DFT results

When ordered Sc<sub>0.6</sub>Al<sub>0.4</sub>N (Immm) is calculated with PET-OMat-S+D3(BJ) (machine-learned potential) (remark: without LO-TO splitting), the highest zone-center phonon is 712 cm⁻¹. We ran PET-OMat-S (machine-learned potential) on the Mo-Co compound Mo<sub>2</sub>Co (I4/mcm) and found that its bulk modulus is 243 GPa. When an ultrathin sheet of ordered InSe<sub>0.5</sub>S<sub>0.5</sub> (Cm) (thickness 1 layer) is calculated with PBE+D3(BJ), the mean distance to the nearest neighbour is 2.578 Å, the height between the outermost atoms is 5.484 Å, the lattice constant a is 3.953 Å and the lattice constant b is 20.49 Å. We ran HSE06@PBE on ordered Sn<sub>0.5</sub>Ge<sub>0.5</sub>N (Ima2) and found that its calculated band gap is 1.09 eV. Measurements on InS (β, orthorhombic) find a smallest direct gap of 2.58 eV. We ran HSE06@PBE on the indium sulfide InS (C2/m) and found that its calculated smallest direct gap is 2.066 eV. When F<sub>O</sub> in ilmenite-type LiAsO<sub>3</sub> (R-3) (substituted fraction x = 1/24) is calculated with r²SCAN, the net spin moment of the cell is 1 μB and the largest spin moment on one atom is 0.279 μB. As measured, GaP (F-43m) has a volume of 20.24 Å³/atom (diffraction). We ran AM05 on zinc-blende GaP (F-43m) and found that its volume is 20.5 Å³ per atom. In experiments on Al (Fm-3m), the mean surface energy is 1.1 J/m² (300 K, approximate). When hcp Al(11-20) surface (P6<sub>3</sub>/mmc) (5.7 Å thick film) is calculated with EAM (force field), the surface energy is 0.78 J/m². When ilmenite-type NiTiO<sub>3</sub>(0001) surface (9.2 Å thick film) is calculated with GGA-PBE, the magnetic moment is 0.40 μB per atom. We ran PET-OMat-S (machine-learned potential) on Hf<sub>3</sub>CN<sub>2</sub> (P-3m1) and found that its lowest optical phonon at the zone centre (negative if imaginary) is 94.45 cm⁻¹. We ran HSEsol on ordered In<sub>0.4</sub>Ga<sub>0.4</sub>Al<sub>0.2</sub>As(11-20) surface (R3m) (6.3 Å thick film) and found that its electron affinity is 4.53 eV. When the Ni-Cu compound NiCu (C2/m) is calculated with GGA-PBEsol, the lattice constant a is 8.197 Å, the lattice constant b is 2.476 Å, the lattice constant c is 4.308 Å, the density is 9.427 g/cm³, the mean distance to the nearest neighbour is 2.439 Å and the β of the conventional cell is 99.97 °. Experiment gives PbS (Fm-3m) a formation enthalpy of -100 kJ/mol (298 K). We ran PW91 on galena (PbS) (Fm-3m) (remark: doubtful: it includes the strain energy of another functional's geometry) and found that its formation energy is -0.57 eV per atom. We ran GGA-PBE on a sheet of ZrNCl and found that its electron affinity is 4.60 eV. We ran optB86b-vdW on an ultrathin sheet of ordered GeS<sub>0.5</sub>Se<sub>0.5</sub> (P2<sub>1</sub>/m) (thickness 1 layer) and found that its electron affinity is 3.48 eV. When ordered CdIn<sub>0.5</sub>Ga<sub>1.5</sub>O<sub>4</sub> (R-3m) is calculated with GGA-PBEsol, the bulk modulus is 161 GPa. When Nb substituting for Pt (next to 6 Te) in PtSeTe (P-3m1) (1 in 8) is calculated with GGA-PBE, the lattice constant a is 3.806 Å, the lattice constant c is 13.05 Å, the mean distance from the doped site to its 6 nearest neighbours is 2.808 Å and the change in volume per atom is 15.62 %. When bulk ZnO (phase not stated) is measured, the band gap is 3.37 eV (direct, bulk, approximate). When B1 ZnO(110) surface (6.1 Å thick film) is calculated with GGA-PBE (remark: doubtful: the gap is so narrow that the bands may be crossed or inverted), the calculated band gap is 0.06 eV. In experiments on GaSe (P63/mmc), the smallest direct gap is 1.97 eV (powder, diffuse reflectance). We ran PBE0@PBE on beta-GaSe (P6<sub>3</sub>/mmc) and found that its calculated smallest direct gap is 2.314 eV. We ran PBE+D3(BJ) on Sb<sub>Te</sub> (site 8 of 8) in tungsten molybdenum tin telluride WMo<sub>2</sub>SnTe<sub>8</sub> (Pm) (substituted fraction x = 1/16) and found that its substitution energy is 0.50 eV. When an ultrathin sheet of W<sub>2</sub>MoS<sub>3</sub>Se<sub>3</sub> (Cm) (thickness 1 layer) is calculated with DFT-LDA, the formation energy is -0.79 eV per atom. When the (11-20) surface plane of Ru-Ir compound RuIr (R-3m) (6.8 Å thick film) is calculated with revPBE (remark: doubtful: it includes the strain energy of another functional's geometry), the surface energy is 2.75 J/m². When C<sub>Cl</sub> (q = 0) (site 1 of 2) in a sheet of Sc<sub>4</sub>COCl<sub>4</sub> (20 atoms/cell) is calculated with GGA-PBEsol (remark: doubtful), the work function is 4.78 eV. We ran r²SCAN+D3(BJ) on ordered Hf<sub>0.75</sub>Zr<sub>0.25</sub>Te<sub>0.25</sub>SSe<sub>0.75</sub> (Cm) and found that its volume is 24.8 Å³ per atom.